rev-vdW-DF2 predicts that a nanosheet of MnSiS3 (on the lattice of ZnSiS3) has a DOS within ~0.2 eV of E_F of 0.461 states/eV per atom, a spin polarization near the Fermi level of -62.26 % and a max. atomic spin moment m_s of 2.743 μB.
PET-OMat-S (machine-learned potential) predicts that CaMnBi2 in P4/nmm (-1% biaxial strain in the (110) plane) has a strain energy of 1.267 meV/atom and an average in-plane stress (σ_xx + σ_yy)/2 (tensile > 0) of -0.731 GPa.
PBE+D3(BJ) predicts that MoW3TeSe7 in Pm, no. 6 has a cell volume per atom of 21.0 Å3/atom.
rSCAN predicts that cubic spinel copper chromite (remark: doubtful: it includes the strain energy of another functional's geometry) has a heat of formation of -1.96 eV atom⁻¹. Experimentally, CuCr2O4 (I41/amd) has a formation enthalpy of -1293 kJ/mol (298 K).
PBE gives ScYSi2O7 in C2, no. 5 (+1% biaxial strain in the (001) plane) a lattice constant a of 6.818 Å, a length of lattice vector b of 8.864 Å, a c of 4.692 Å, a mass density of 3.619 g/cm³, a mean NN distance of 1.744 Å and a minimum distance from Sc to its nearest neighbors of 2.137 Å.
PET-MAD-S 1.6 (machine-learned potential) gives rhombohedral bismuth in R-3m, no. 166 a lowest zone-center optical phonon frequency (negative if imaginary) of 85.13 cm-1.
LAK predicts that TaAg2SbO6 in R-3, no. 148 (remark: doubtful) has a m_e* of 0.47 m_e.
AM05 predicts that nickel monoaluminide in R-3m, no. 166 (started as C2/m) has a cell volume per atom of 12.2 Å3/atom. Experiment gives NiAl (Pm-3m) a volume of 11.96 Å³/atom (diffraction).